Within DFT-r2SCAN, B2 PdAl (space group Pm-3m) is found to have a unit-cell parameter a of 3.051 Å, a density of 7.797 g/cm^3, a mean NN distance of 2.643 Å, a minimum distance from Pd to its nearest neighbors of 2.643 Å and a longest center-to-vertex distance in the Pd coordination polyhedron of 2.643 Å. Measurements on it find a = 3.036 Å (CsCl type, high-temperature form) and a density of 7.812 g/cm³ (cubic, phase stable above 1128 K, X-ray). Nb2AsP (space group Pc) (+1.5% biaxial strain in the (001) plane) was studied in DFT-PBEsol, where its unit-cell parameter a equals 4.855 Å, its unit-cell parameter b equals 9.698 Å, its length of lattice vector c equals 6.135 Å, its density equals 7.308 g/cm^3, its mean NN distance equals 2.542 Å and its minimum distance from As to its nearest neighbors equals 2.572 Å. Within DFT-PBE, Al2PAs (space group Pm) (-0.8% uniaxial strain along [010]) is found to have a unit-cell parameter a of 6.895 Å, a unit-cell parameter b of 3.940 Å, a length of lattice vector c of 9.743 Å, a density of 3.008 g/cm^3, a mean NN distance of 2.412 Å and a minimum distance from As to its nearest neighbors of 2.444 Å. hexagonal Ti9Nb (space group P-6m2) (-1.5% uniaxial strain parallel to [0001]) was studied in DFT-r2SCAN, where its unit-cell parameter a equals 2.941 Å, its length of lattice vector c equals 23.10 Å, its density equals 5.027 g/cm^3, its mean NN distance equals 2.850 Å, its minimum distance from Nb to its nearest neighbors equals 2.938 Å and its longest center-to-vertex distance in the Nb coordination polyhedron equals 2.941 Å. orthorhombic PtGe2 (space group Pnnm) (+1% biaxial strain parallel to (001)) was studied in DFT-r2SCAN, where its unit-cell parameter a equals 5.819 Å, its unit-cell parameter b equals 6.277 Å, its length of lattice vector c equals 2.929 Å, its density equals 10.56 g/cm^3, its mean NN distance equals 2.521 Å and its minimum distance from Ge to its nearest neighbors equals 2.515 Å. As measured, PtGe2 (Pnnm) has a = 5.779, b = 6.197, c = 2.914 Å (diffraction, on the paper's own axes). Within DFT-r2SCAN, monoclinic Ni3GeSi2 (space group Pm) (-1% uniaxial strain parallel to [001]) is found to have a unit-cell parameter a of 5.694 Å, a unit-cell parameter b of 3.167 Å, a length of lattice vector c of 7.908 Å, a density of 7.104 g/cm^3, a mean NN distance of 2.327 Å and a minimum distance from Ni to its nearest neighbors of 2.295 Å. Ru7Ir3 (space group P3m1) was studied in DFT-PBEsol, where its unit-cell parameter a equals 2.700 Å, its length of lattice vector c equals 21.42 Å, its density equals 15.77 g/cm^3 and its mean NN distance equals 2.630 Å. Within DFT-PBE, monoclinic Hf4Zr2NbN7 (space group C2/m) (-1.5% uniaxial strain parallel to [001]) is found to have a unit-cell parameter a of 14.05 Å, a unit-cell parameter b of 3.224 Å, a length of lattice vector c of 7.725 Å, a density of 11.09 g/cm^3, a mean NN distance of 2.230 Å and a minimum distance from Zr to its nearest neighbors of 2.262 Å. rhombohedral SrAl2ZrO6 (space group R32) (under 4 GPa pressure) was studied in DFT-PBEsol, where its unit-cell parameter a equals 5.220 Å, its length of lattice vector c equals 12.61 Å, its density equals 5.505 g/cm^3, its mean NN distance equals 1.940 Å, its minimum distance from O to its nearest neighbors equals 1.840 Å and its longest center-to-vertex distance in the O coordination polyhedron equals 2.060 Å. Within DFT-PBEsol, monoclinic Ga4PAs3 (space group Pm) (under 1.5 GPa pressure) is found to have a unit-cell parameter a of 6.467 Å, a unit-cell parameter b of 3.924 Å, a length of lattice vector c of 6.793 Å, a density of 5.150 g/cm^3, a mean NN distance of 2.388 Å and a minimum distance from As to its nearest neighbors of 2.414 Å. rhombohedral CuAlHfTiO6 (space group R3) was studied in DFT-PBE, where its unit-cell parameter a equals 5.174 Å, its length of lattice vector c equals 13.66 Å, its density equals 6.494 g/cm^3 and its mean NN distance equals 1.932 Å. Within DFT-PBE, monoclinic Si6C5Ge (space group Cm) (+1.2% biaxial strain parallel to (001)) is found to have a unit-cell parameter a of 14.40 Å, a unit-cell parameter b of 3.210 Å, a length of lattice vector c of 6.506 Å, a density of 3.418 g/cm^3, a mean NN distance of 1.951 Å and a minimum distance from Ge to its nearest neighbors of 2.245 Å. Within DFT-PBE, rhombohedral InGaZnO4 (space group R3m) (+2.4% biaxial strain parallel to (0001)) is found to have a unit-cell parameter a of 3.441 Å, a length of lattice vector c of 25.55 Å, a density of 5.968 g/cm^3, a mean NN distance of 2.017 Å, a minimum distance from In to its nearest neighbors of 2.237 Å and a longest center-to-vertex distance in the In coordination polyhedron of 2.247 Å. As measured, InGaZnO4 (R-3m) has a density of 6.1 g/cm³ (single crystal, epitaxial film, X-ray reflectivity). orthorhombic TiTaC (space group Imma) (+0.75% biaxial strain parallel to (001)) was studied in DFT-PBEsol, where its unit-cell parameter a equals 6.183 Å, its unit-cell parameter b equals 6.224 Å, its length of lattice vector c equals 8.235 Å, its density equals 10.10 g/cm^3, its mean NN distance equals 2.108 Å and its minimum distance from Ti to its nearest neighbors equals 2.104 Å. Within DFT-PBEsol, Ba3SrTaNbO9 (space group P3m1) is found to have a unit-cell parameter a of 5.936 Å, a length of lattice vector c of 7.611 Å, a density of 6.560 g/cm^3 and a mean NN distance of 2.169 Å. Within DFT-PBEsol, tetragonal Fe2PdNi (space group P4/mmm) (+3% biaxial strain parallel to (001)) is found to have a unit-cell parameter a of 3.723 Å, a length of lattice vector c of 3.567 Å, a density of 9.296 g/cm^3, a mean NN distance of 2.578 Å, a minimum distance from Fe to its nearest neighbors of 2.578 Å and a longest center-to-vertex distance in the Fe coordination polyhedron of 2.633 Å. Within DFT-PBE, a two-dimensional (2D) nanosheet of SnGeSb4Te8 is found to have a unit-cell parameter a of 4.323 Å, a unit-cell parameter b of 7.508 Å, a mean NN distance of 3.021 Å and a vertical distance between the top and bottom atoms of 11.02 Å. Within DFT-PBE, cubic Ti6Co8Ni8Si7 (space group Fm-3m) is found to have a unit-cell parameter a of 11.13 Å. Within DFT-PBEsol, orthorhombic Ti2Ta2Si3Ge (space group Pmm2) (+2.4% biaxial strain parallel to (001)) is found to have a unit-cell parameter a of 3.551 Å, a unit-cell parameter b of 7.825 Å, a length of lattice vector c of 4.484 Å, a density of 8.191 g/cm^3, a mean NN distance of 2.620 Å and a minimum distance from Si to its nearest neighbors of 2.594 Å. TlTaS3 (space group Pnma) was studied in DFT-r2SCAN, where its unit-cell parameter a equals 9.322 Å, its unit-cell parameter b equals 3.524 Å, its length of lattice vector c equals 14.46 Å, its density equals 6.732 g/cm^3, its mean NN distance equals 2.511 Å and its minimum distance from S to its nearest neighbors equals 2.241 Å. Experimentally, it has a = 9.228, b = 3.503, c = 14.209 Å (diffraction, on the paper's own axes). cubic NiPdRh4S8 (space group F-43m) (under 6 GPa pressure) was studied in DFT-PBE, where its unit-cell parameter a equals 9.701 Å, its density equals 6.063 g/cm^3, its mean NN distance equals 2.262 Å, its minimum distance from Rh to its nearest neighbors equals 2.342 Å, its longest center-to-vertex distance in the Rh coordination polyhedron equals 2.365 Å and its volume change equals -4.361 %. trigonal Ti5NbN6 (space group P-3m1) (+0.75% uniaxial strain parallel to [1-100]) was studied in DFT-r2SCAN, where its unit-cell parameter a equals 3.025 Å, its length of lattice vector c equals 14.85 Å, its density equals 5.900 g/cm^3, its mean NN distance equals 2.124 Å, its minimum distance from Ti to its nearest neighbors equals 2.105 Å and its longest center-to-vertex distance in the Ti coordination polyhedron equals 2.137 Å. orthorhombic KInOSe (space group Pmm2) (+2.4% uniaxial strain parallel to [100]) was studied in DFT-PBEsol, where its unit-cell parameter a equals 3.670 Å, its unit-cell parameter b equals 4.192 Å, its length of lattice vector c equals 6.741 Å, its density equals 3.985 g/cm^3, its mean NN distance equals 2.364 Å and its minimum distance from In to its nearest neighbors equals 2.140 Å. YAl2Ge2 (space group P-3m1) was studied in DFT-PBEsol, where its unit-cell parameter a equals 4.237 Å, its length of lattice vector c equals 6.538 Å, its density equals 4.707 g/cm^3 and its mean NN distance equals 2.615 Å. Experiment gives it a = 4.205, c = 6.699 Å (diffraction). monoclinic CrTiCN (space group Cm) (+3.6% uniaxial strain parallel to [010]) was studied in DFT-PBE, where its unit-cell parameter a equals 5.095 Å, its unit-cell parameter b equals 3.131 Å, its length of lattice vector c equals 5.072 Å, its density equals 5.505 g/cm^3, its mean NN distance equals 2.066 Å and its minimum distance from C to its nearest neighbors equals 2.039 Å. Within DFT-PBEsol, Mn4SeTe3 (space group P-6m2) (remark: not the ground state) is found to have a unit-cell parameter a of 4.019 Å, a density of 7.132 g/cm^3 and a mean NN distance of 2.705 Å. Within DFT-PBEsol, AuIn2Sb2 (space group P-1) (-1.5% biaxial strain in the (001) plane) is found to have a unit-cell parameter a of 6.403 Å, a unit-cell parameter b of 6.460 Å, a length of lattice vector c of 6.661 Å, a density of 9.261 g/cm^3, a mean NN distance of 2.844 Å and a minimum distance from In to its nearest neighbors of 2.831 Å. trigonal SnGe3 (space group P3m1) (+0.8% biaxial strain parallel to (0001)) was studied in DFT-PBEsol, where its unit-cell parameter a equals 4.187 Å, its length of lattice vector c equals 6.855 Å, its density equals 5.370 g/cm^3, its mean NN distance equals 2.522 Å, its minimum distance from Sn to its nearest neighbors equals 2.600 Å and its longest center-to-vertex distance in the Sn coordination polyhedron equals 2.654 Å. Pd3Nb2Se8 (space group Pbam) was studied in DFT-PBEsol, where its unit-cell parameter a equals 10.76 Å, its unit-cell parameter b equals 15.05 Å, its length of lattice vector c equals 3.544 Å, its density equals 6.580 g/cm^3, its mean NN distance equals 2.467 Å and its minimum distance from Se to its nearest neighbors equals 2.422 Å. hexagonal HfW3C2 (space group P63/mmc) (-1% biaxial strain parallel to (0001)) was studied in DFT-PBEsol, where its unit-cell parameter a equals 3.008 Å, its length of lattice vector c equals 19.97 Å, its density equals 16.01 g/cm^3, its mean NN distance equals 2.264 Å, its minimum distance from Hf to its nearest neighbors equals 3.008 Å and its longest center-to-vertex distance in the Hf coordination polyhedron equals 3.045 Å. Within DFT-PBE, tetragonal Hf2CoPt3Si4 (space group P-4m2) (+1.5% biaxial strain parallel to (001)) is found to have a unit-cell parameter a of 3.963 Å, a length of lattice vector c of 9.961 Å, a density of 11.82 g/cm^3, a mean NN distance of 2.466 Å, a minimum distance from Hf to its nearest neighbors of 3.003 Å and a longest center-to-vertex distance in the Hf coordination polyhedron of 3.270 Å. Within DFT-PBE, rhombohedral Mn6TeSe5 (space group R32) is found to have a unit-cell parameter a of 6.659 Å, a length of lattice vector c of 18.66 Å, a density of 5.924 g/cm^3 and a mean NN distance of 2.640 Å.